First-principles data

## TiMoRu2 (P4/mmm)
PBEsol results
compression modulus: 268 GPa

## NaSc2AuO4 (C2/m), -2.4% uniaxial strain along [100], other dimensions held
PBE results
calculated min. direct gap: 2.808 eV

## Li2MgSi2O6 (No. 148), pressure: 12 GPa
PBE results
reciprocal of the direction-averaged inverse hole effective mass: 2.027 m₀

## FeNiO3 (No. 148)
PBE results
E_f: -1.01 eV atom⁻¹

## LuGe2 (No. 65), -2% equibiaxial strain in (100)
PBEsol results
atomic volume: 18.8 Å3/atom

## beta-tridymite silica (No. 194), +1.6% axial strain in the [0001] direction
PET-OMAD-S (machine-learned potential) results
strain energy: 2.680 meV atom⁻¹
uniaxial tensile stress (negative in compression): 3.150 GPa

## SrMgTe4 (No. 14)
PET-OMAD-S (machine-learned potential) results
remark: without LO-TO splitting
highest optical phonon frequency at Γ: 232 cm-1

## GdMnIn4 (No. 63)
PBE+U results
lattice parameter a: 4.575 angstrom
b-axis lattice constant: 17.09 angstrom
lattice parameter c: 7.332 angstrom

## SrZn2Sb2 (No. 164), +1.5% axial strain in the [11-20] direction
PBEsol results
atomic volume: 26.6 Å3/atom
experiment: unstrained SrZn2Sb2 (P-3m1): volume 27.06 Å³/atom (diffraction)

## TiCoAl2 (No. 139)
PBE results
atomic volume: 13.9 Å3/atom

## Fe2SiO4 (iron orthosilicate) (No. 42), shear strain of +4.5% between the [010] and [100] directions
LDA results
net magnetic moment μ: 0.00 μB/atom

## Mg4SSeTe2 (No. 6)
PBEsol results
atomic volume: 28.4 Å3/atom

## In4AsN3 (No. 215), +1.5% axial strain in the [111] direction
PBE results
lattice parameter a: 5.338 angstrom
theoretical density: 6.291 g/cm3
nearest-neighbor distance averaged over all atoms: 2.280 angstrom
minimum first-shell coordination distance d_min of N: 2.241 angstrom
largest N–ligand distance in the first coordination shell: 2.257 angstrom
average strain perpendicular to the loading direction: -0.396 %

## PdPtSi2 (No. 11)
MACE-MPA-0 (machine-learned potential) results
E_f: -0.63 eV atom⁻¹

## ZnTlGaO4 (R3m), +2% uniaxial strain along [11-20], other dimensions held
PBE results
strain energy: 2.990 meV atom⁻¹
uniaxial tensile stress (negative in compression): 3.674 GPa

## Ni (nickel)
PBEsol results
lattice parameter a: 3.463 angstrom
theoretical density: 9.386 g/cm3
nearest-neighbor distance averaged over all atoms: 2.449 angstrom
minimum Ni–neighbor distance d_min: 2.449 angstrom
experiment: a = 3.524 Å (fcc, 298 K, 99.99% Ni), density 8.9 g/cm³ (cubic, 293 K)